* AlMn8Si7N16 [I-4, no. 82]: r2SCAN site magnetic moment (max.) 3.71 μB, net magnetization 0.01 T, absolute value of the spin polarization at EF 7 %, energy gain of the FM state over the most stable alternative spin configuration -322 meV per magnetic atom
* ordered Mg0.25Zn0.75Se [P-43m, no. 215]: r2SCAN+rVV10 computed bandgap energy 2.13 eV
* Bi3ScS6 [R-3]: r2SCAN+rVV10 formation enthalpy -0.83 eV per atom
* BaPdPtTlIn [P4/nmm], (101) surface: r2SCAN surface energy 0.73 J m-2
* Ta3GaAg4O12 [R-3, no. 148], (02-21) surface: r2SCAN surface energy 0.88 J m-2
* Li6Bi8O22(O2) [P-1]: r2SCAN+rVV10 atomic volume 12.9 Å^3/atom
* Pd5AgAu3In [C2/m], (110) surface: r2SCAN surface energy 1.24 J m-2
* TaO(PO4) [Pnma]: evGW0 from r2SCAN minimum direct band gap (evGW0) 5.76 eV
* WNbTi2C4 [P63/mmc, no. 194]: r2SCAN shear modulus G 207 GPa, E 506 GPa
* Nb2Sr5O10 [C2, no. 5]: r2SCAN+rVV10 magnetization M 0.00 μB/atom
* LiMoO2(AsO4) [Pna21]: r2SCAN+rVV10 atomic volume 13.5 Å^3/atom; vs measured: volume 11.39 Å³/atom (diffraction)
* Pd37Se6 [Amm2, no. 38]: r2SCAN+rVV10 (remark: the magnetic order is undecided) site magnetic moment (max.) 0.40 μB, net magnetization 0.13 T, absolute value of the spin polarization at EF 47 %, energy gain of the FM state over the most stable alternative spin configuration 0.0 meV per magnetic atom